{"compound": "ordered Al0.5In0.5P", "space_group": "P-4m2", "method": "PET-OMAD-S (machine-learned potential)", "volume per atom [Å3/atom]": 22.8}
{"compound": "YB6", "space_group": "Pm-3m", "system": "pressurized to 2.5 GPa", "method": "DFT (PBEsol)", "volume per atom [Å3/atom]": 9.5}
{"compound": "zinc-blende AlAs", "space_group": "F-43m", "system": "-3% uniaxial strain along [111]", "method": "DFT (PBEsol)", "volume per atom [Å3/atom]": 22.5, "measured": "unstrained AlAs (F-43m): volume 22.67 Å³/atom (diffraction)"}
{"compound": "zinc-blende InP", "space_group": "F-43m", "system": "-1.5% uniaxial strain along [111]", "method": "DFT (PBEsol)", "volume per atom [Å3/atom]": 25.1, "measured": "unstrained InP (F-43m): volume 25.03 Å³/atom (diffraction)"}
{"compound": "cubic BAs", "space_group": "F-43m", "method": "DFT (PBE)", "volume per atom [Å3/atom]": 13.9, "measured": "volume 13.63 Å³/atom (diffraction)"}
{"compound": "ordered Mg0.75Cd0.25Se", "space_group": "P-43m", "method": "PET-OMat-S+D3(BJ) (machine-learned potential)", "volume per atom [Å3/atom]": 26.5}
{"compound": "ZrO2", "space_group": "P4_2/nmc", "system": "[110] axis strained uniaxially by +2%", "method": "DFT-LDA", "volume per atom [Å3/atom]": 11.0, "measured": "unstrained ZrO2 (P42/nmc): volume 11.16 Å³/atom (diffraction)"}
{"compound": "Ru2Cu", "space_group": "P-3m1", "method": "PW91", "volume per atom [Å3/atom]": 13.6}
{"compound": "ScAl2N3", "space_group": "P-3m1", "method": "DFT (PBEsol)", "volume per atom [Å3/atom]": 9.3}
{"compound": "NaCl-type ScP", "method": "DFT (PBEsol)", "volume per atom [Å3/atom]": 18.1, "measured": "volume 18.74 Å³/atom (diffraction)"}
{"compound": "hexagonal LiO", "space_group": "P6_3/mmc", "system": "-1.5% biaxial strain parallel to (11-20)", "method": "DFT (PBEsol)", "volume per atom [Å3/atom]": 7.8, "measured": "unstrained LiO (P63/mmc): volume 8.47 Å³/atom (diffraction)"}
{"compound": "LaAuSn", "space_group": "P6_3mc", "method": "DFT (PBEsol)", "volume per atom [Å3/atom]": 25.2}
{"compound": "K2WCl6", "space_group": "Fm-3m", "method": "PET-MAD-S 1.6 (machine-learned potential)", "volume per atom [Å3/atom]": 25.6}
{"compound": "zinc-blende CdSe", "space_group": "F-43m", "system": "[001] axis strained uniaxially by -0.8%", "method": "DFT (PBEsol)", "volume per atom [Å3/atom]": 28.2, "measured": "unstrained CdSe (P63mc): volume 28.05 Å³/atom (diffraction)"}
{"compound": "tetragonal rutile SnO2", "system": "-0.75% biaxial strain parallel to (001)", "method": "AM05", "volume per atom [Å3/atom]": 12.5, "measured": "unstrained SnO2 (P42/mnm): volume 11.92 Å³/atom (diffraction)"}
{"compound": "Zr2Si", "space_group": "I4/mcm", "method": "MACE-MPA-0 (machine-learned potential)", "volume per atom [Å3/atom]": 19.3, "measured": "volume 19.39 Å³/atom (diffraction)"}
{"compound": "ordered Si0.5Ge0.5", "space_group": "Pmma", "system": "-1.5% biaxial strain parallel to (001)", "method": "GFN1-xTB (tight binding)", "volume per atom [Å3/atom]": 22.8}
{"compound": "TiVC2", "space_group": "P4/mmm", "method": "PET-OMAD-S (machine-learned potential)", "volume per atom [Å3/atom]": 9.3}
{"compound": "MgZnF4", "space_group": "I41md", "method": "DFT (PBE)", "volume per atom [Å3/atom]": 11.8}
{"compound": "cubic SrF2", "system": "+1.5% biaxial strain parallel to (110)", "method": "vdW-DF-cx", "volume per atom [Å3/atom]": 16.3, "measured": "unstrained SrF2 (Fm-3m): volume 15.54 Å³/atom (diffraction)"}
{"compound": "Li2ZrN2", "space_group": "P-3m1", "system": "+1% uniaxial strain along [11-20]", "method": "PET-OMat-S (machine-learned potential)", "volume per atom [Å3/atom]": 10.3}
{"compound": "Na2HgO2", "space_group": "I4/mmm", "system": "-3% biaxial strain parallel to (001)", "method": "DFT (r2SCAN)", "volume per atom [Å3/atom]": 14.4, "measured": "unstrained Na2HgO2 (I4/mmm): volume 15.49 Å³/atom (diffraction)"}
{"compound": "beta-PbF2", "method": "DFT (PBE)", "volume per atom [Å3/atom]": 17.9, "measured": "volume 17.46 Å³/atom (diffraction)"}
{"compound": "TaWMo2", "space_group": "Fm-3m", "method": "DFT (PBEsol)", "volume per atom [Å3/atom]": 15.9}